Simulation summary

We ran PBEsol on Co5Ir2Ni in C2/m, no. 12 and found that its unit-cell parameter a is 8.702 Å, its b is 5.125 Å, its lattice constant c is 4.348 Å, its density ρ is 13.35 g/cm3, its average nearest-neighbor distance is 2.519 Å and its lattice parameter β (conventional cell) is 108.8 degrees.

When GeSiTi2 in Pmmm, no. 47 (biaxial ε∥ = +2.4%, (100) plane) is calculated with PBE, the unit-cell parameter a is 3.588 Å, the b is 3.882 Å, the lattice constant c is 4.553 Å, the density ρ is 5.143 g/cm3, the average nearest-neighbor distance is 2.643 Å and the minimum distance from Si to its nearest neighbors is 2.643 Å.

When Al2HfO6Pb in P4/mmm, no. 123 (P = 4 GPa) is calculated with RPBE, the volume is 10.4 Å³/atom.

We ran PET-MAD-S 1.6 (machine-learned potential) on As3PPb6 in R-3m, no. 166 (remark: without LO-TO splitting) and found that its ω_max(Γ) is 136 1/cm.

We ran r2SCAN on a sheet of MgCdBr4 and found that its E_f is -1.49 eV per atom.

Measurements on CoFe (Pm-3m) find a volume of 11.66 Å³/atom (diffraction). We ran MACE-MPA-0 (machine-learned potential) on B2 CoFe in Pm-3m, no. 221 and found that its volume is 11.7 Å³/atom.

We ran r2SCAN on LiZn2O3 in C2/c and found that its unit-cell parameter a is 5.143 Å, its b is 8.837 Å, its lattice constant c is 9.753 Å, its density ρ is 5.642 g/cm3, its average nearest-neighbor distance is 2.054 Å and its lattice parameter β (conventional cell) is 99.50 degrees.

When Ba3GeO5 in I4/mcm, no. 140 is calculated with r2SCAN, the volume is 17.3 Å³/atom.